PBE+rVV10L run on (0 0 1) MoCr2Si6 surface in C222, slab thickness = 12.9 Å (remark: doubtful) finished: work function = 4.38 eV
PBE run on AuCuFe2Bi2, (001) film, about 8 Å thick, with Sb for the outermost Bi finished: work function = 4.12 eV
PBEsol run on (1 1 0) TaReS2Te2 surface in Imm2, slab thickness = 5.1 Å finished: work function = 4.83 eV
PBE run on sudburyite (PdSb) in P63/mmc, (10-10) surface, 14.3 Å film finished: work function = 4.55 eV
PBEsol run on (0 1 0) SrCaNi4As4 surface in C2/m, slab thickness = 6.1 Å finished: work function = 3.92 eV
r²SCAN run on 3R-TaS2 in R3m, sheet, 1 layer finished: work function = 6.04 eV; vs experimental value: TaS2 (P63/mmc): work function 5.6 eV
PBEsol run on HfTi3 in Imm2, (100) surface, 4.5 Å film finished: work function = 3.40 eV
LDA+U run on (1 0 0) Cu2CoO3 surface in Pmmn, slab thickness = 3.8 Å (remark: not the ground state) finished: work function = 5.89 eV
PBE run on Fe2SSe in P4mm, nanosheet, 1-layer slab (remark: doubtful) finished: work function = 4.29 eV
PBE run on L12 PtNi3 in Pm-3m, (111) surface, 8.4 Å film finished: work function = 5.17 eV
RPBE run on WMoGeSi3 in Amm2, (010) surface, 9.1 Å film finished: work function = 4.04 eV
r²SCAN run on GeSe2 in P-3m1, sheet, 2 layers (remark: doubtful) finished: work function = 5.79 eV